DFT results

We ran r2SCAN+rVV10 on Cr2O3 in R-3c and found that its largest spin moment on one atom is 2.746 μB. Experimentally, it has an ordered moment of 2.76 μB (corundum, for Cr, extrapolated to 0 K).
We ran DFT-r2SCAN on CrVO4-type PVO4 (in the ferromagnetic phase) and found that its largest spin moment on one atom is 1.888 μB. Experiment gives PVO4 (Cmcm) an ordered moment of 0.8 μB (for V, 2 K, neutron powder diffraction).
When CdMnSe2 in Cm (under uniaxial strain of +2.25% in the [001] direction, other dimensions fixed) is calculated with DFT-PBEsol, the largest spin moment on one atom is 4.167 μB, the energy relative to the unstrained cell is 2.921 meV/atom and the uniaxial stress, positive in tension is 1.660 GPa.
When LuFe4B in P6/mmm is calculated with DFT-PBE, the largest spin moment on one atom is 2.460 μB.
We ran DFT-PBE on LuV4Si2 in P42/mnm and found that its largest spin moment on one atom is 0.000 μB.
When a two-dimensional crystal of MoCl3 (both in-plane lattice constants changed by +2.4%) is calculated with DFT-PBEsol, the largest spin moment on one atom is 0.795 μB, the energy relative to the unstrained cell is 7.860 meV/atom and the mean in-plane stress, positive in tension is 1.551 N/m.
We ran rSCAN on Cs3MoF6 in Fm-3m (at a pressure of 15 GPa) and found that its largest spin moment on one atom is 2.572 μB.
When SrCaTiMnO6 in Pmmm ((001) in-plane biaxial strain of -1.5%) is calculated with DFT-PBEsol, the largest spin moment on one atom is 2.278 μB, the energy relative to the unstrained cell is 6.271 meV/atom and the mean in-plane stress, positive in tension is -6.104 GPa.
We ran DFT-PBE on Cr2TeO6 in P42/mnm (remark: not the ground state) and found that its largest spin moment on one atom is 2.739 μB. When it is measured, the ordered moment is 2.45 μB (powder, for Cr, 4.2 K, neutron diffraction).
When Gd2Mn17C3 in R-3m is calculated with PBE+U, the largest spin moment on one atom is 6.860 μB.
We ran DFT (LDA) on CeRuPO in P4/nmm (at a pressure of 20 GPa) and found that its largest spin moment on one atom is 0.001 μB.
When NaPbMnF6 in P321 is calculated with DFT-r2SCAN, the largest spin moment on one atom is 3.770 μB.
We ran DFT-PBEsol on MnCdTe2 in R3m (at a pressure of 1 GPa) (remark: not the ground state) and found that its largest spin moment on one atom is 4.243 μB.
When TaCo2 in Fd-3m is calculated with WC (remark: doubtful: the smearing may have much effect on the result), the largest spin moment on one atom is 0.000 μB.
When CuCrP2O7 in C2 is calculated with DFT-r2SCAN, the largest spin moment on one atom is 3.070 μB.
When Ba2MnInF9 in P2_1 is calculated with DFT-r2SCAN, the largest spin moment on one atom is 4.600 μB.
We ran DFT-PBE on Fe2AsO5 in I41/amd (on the lattice of Fe2PO5) and found that its largest spin moment on one atom is 3.825 μB.
When LiSrVO4 in Cmcm is calculated with PBE+U, the largest spin moment on one atom is 0.000 μB.
When BeMn2S2Se in P3m1 is calculated with DFT-r2SCAN (remark: not the ground state), the largest spin moment on one atom is 4.434 μB.
When EuRh6GeSi3 in P-6m2 is calculated with PBE+U, the largest spin moment on one atom is 6.670 μB.
We ran DFT-r2SCAN on Fe2CrMoO8 in C2/m and found that its largest spin moment on one atom is 3.750 μB.
When MgCuO2 in P-6m2 is calculated with WC (remark: doubtful), the largest spin moment on one atom is 0.001 μB.
We ran mBJ on Mn3TeO6 in R-3 ((0001) in-plane biaxial strain of +2%) (remark: not the ground state) and found that its largest spin moment on one atom is 4.554 μB.
When H4FeMnO4 in P2/m is calculated with DFT-HSE06 (remark: not the ground state), the largest spin moment on one atom is 4.316 μB.
We ran DFT-r2SCAN on K2SrMn2F8 in R-3m and found that its largest spin moment on one atom is 4.540 μB.
We ran DFT-PBEsol on Ca3MnO4 in C2/m ((010) in-plane biaxial strain of +1%) and found that its largest spin moment on one atom is 4.319 μB, its energy relative to the unstrained cell is 1.739 meV/atom and its mean in-plane stress, positive in tension is 2.299 GPa.
We ran DFT-PBE on MnMgCl2Br2 in C2/m and found that its largest spin moment on one atom is 4.327 μB.
When Pb2CoGe2O7 in P-421m is calculated with PBE+U, the largest spin moment on one atom is 2.700 μB.
We ran PBE+U on Ba2FeGaF9 in P2_1 and found that its largest spin moment on one atom is 3.770 μB.
When CrTaO4 in Cmmm (-3% (001) biaxial strain, out-of-plane dimension fixed) is calculated with DFT-PBEsol, the largest spin moment on one atom is 2.626 μB.
We ran DFT-PBEsol on ilmenite-type MnGeO3 and found that its largest spin moment on one atom is 3.953 μB. Measurements on it find an ordered moment of 4.6 μB (for Mn, 4.2 K, time-of-flight neutron powder diffraction).
When Sr2Mn2O5 in Pbam is calculated with PBE+U (remark: not the ground state), the largest spin moment on one atom is 3.809 μB. Experimentally, it has an ordered moment of 3.44 μB (for Mn, 20 K, neutron powder diffraction).